First-principles data

Within r2SCAN, from the optical spectrum, TaS2 (P63/mmc) is found to have a free-carrier plasma frequency ωp of 2.11 eV. Experimentally, it has a plasma energy of 2.98 eV (roughly, in the basal plane, from the integrated optical conductivity, on a single crystal).
Li2TlGe (Fm-3m) was studied in r2SCAN, from the optical spectrum, where its free-carrier plasma frequency ωp equals 7.79 eV.
NaLi3Au2In2 (P-4m2) (wavelength: 633, thickness: 10) was studied in PBEsol, from the optical spectrum, where its free-carrier plasma frequency ωp equals 6.64 eV.
Within PBE, from the optical spectrum, Ba2IrC2 (P-3m1) (wavelength: 633, thickness: 10) is found to have a free-carrier plasma frequency ωp of 3.40 eV.
Within r2SCAN, from the optical spectrum, Hf3TaN5 (Cm) (wavelength: 633, thickness: 10) is found to have a free-carrier plasma frequency ωp of 4.77 eV.
Hg4ZrCl6 (P-31m) was studied in r2SCAN+rVV10, from the optical spectrum, where its free-carrier plasma frequency ωp equals 3.22 eV.
ScZnGa (P63mc) was studied in r2SCAN+rVV10, from the optical spectrum, where its free-carrier plasma frequency ωp equals 2.50 eV.
Sr2PtSiC6 (P-6m2) (wavelength: 800, thickness: 10) was studied in PBEsol, from the optical spectrum, where its free-carrier plasma frequency ωp equals 4.12 eV.
NaTiTaS4 (P2/m) (wavelength: 633, thickness: 10) was studied in PBEsol, from the optical spectrum, where its free-carrier plasma frequency ωp equals 3.72 eV.
Within r2SCAN, from the optical spectrum, LuBe13 (Fm-3c) is found to have a free-carrier plasma frequency ωp of 4.27 eV.
PtInAl (Cmce) was studied in r2SCAN, from the optical spectrum, where its free-carrier plasma frequency ωp equals 6.82 eV.
CuThCl (P-3m1) was studied in r2SCAN, from the optical spectrum, where its free-carrier plasma frequency ωp equals 1.80 eV.
hexagonal Pd2Ge was studied in r2SCAN, from the optical spectrum, where its free-carrier plasma frequency ωp equals 4.89 eV.
BaSn4 (P6/mmm) was studied in r2SCAN, from the optical spectrum, where its free-carrier plasma frequency ωp equals 4.94 eV.
Within r2SCAN, from the optical spectrum, MoI2F6 (Fmmm) is found to have a free-carrier plasma frequency ωp of 2.85 eV.
Mg2Ru2Al (I4/mmm) (wavelength: 633, thickness: 10) was studied in PBEsol, from the optical spectrum, where its free-carrier plasma frequency ωp equals 4.87 eV.